1. thortveitite-type In2Si2O7: PBEsol volume 12.1 Å³ per atom [experiment: volume = 11.89 Å³/atom (300 K, diffraction)]